First-principles data

formula & symmetry & system & experiment & theory & remark & volume per atom [Å3/atom] \\
\hline
V$_4$Co$_4$N & Imm2 & -1% uniaxial strain along [010] & - & DFT (PBEsol) & - & 11 \\
Ba$_2$TiSnO$_6$ & P4/mmm & +1% biaxial strain in the (100) plane & - & PET-OMat-S+D3(BJ) (machine-learned potential) & - & 14 \\
InWO3 & Pm-3m & started as R-3c & - & DFT (PBEsol) & - & 12 \\
ZrTi$_2$GeO$_8$ & P2 & -1.5% uniaxial strain along [010] & - & DFT-LDA & - & 12 \\
Co$_3$Fe & P-6m2 & - & - & DFT (PBE) & - & 11 \\
TaW4Mo3 & Cmmm & +1% uniaxial strain along [010] & - & PET-OMat-S (machine-learned potential) & - & 16 \\
TiWAl10 & P312 & - & - & MACE-MPA-0 (machine-learned potential) & - & 15 \\
ordered In$_{0.125}$Al$_{0.875}$N & P4/mmm & - & - & PET-MAD-S 1.6 (machine-learned potential) & - & 9 \\
B2 LaMg & - & - & volume 31.29 Å³/atom (diffraction) & PET-OMat-S (machine-learned potential) & - & 31 \\
Si11GeN16 & P1 & +1% uniaxial strain along [001] & - & GFN1-xTB (tight binding) & - & 12 \\
HgPSe$_3$ & C2/m & +2% biaxial strain in the (001) plane & unstrained HgPSe3 (C2/c): volume 25.06 Å³/atom (diffraction) & PBE+D3(BJ) & - & 26 \\
MnRhNiPb & F-43m & - & - & DFT (PBE) & - & 16 \\
ordered W$_{0.5}$Mo$_{0.5}$O$_3$ & P4/mmm & at 16 GPa & - & DFT (PBEsol) & - & 13 \\
iron platinum & Pm-3m & - & FePt (P4/mmm): volume 13.70 Å³/atom (diffraction) & SevenNet-0 (machine-learned potential) & not the ground state & 14 \\
KBiO$_2$ & R-3m & - & KBiO2 (C2/c): volume 18.92 Å³/atom (diffraction) & DFT (PBE) & - & 18 \\
Ga$_2$AlN$_3$ & Cm & +0.75% biaxial strain in the (001) plane & - & DFT (PBEsol) & - & 11 \\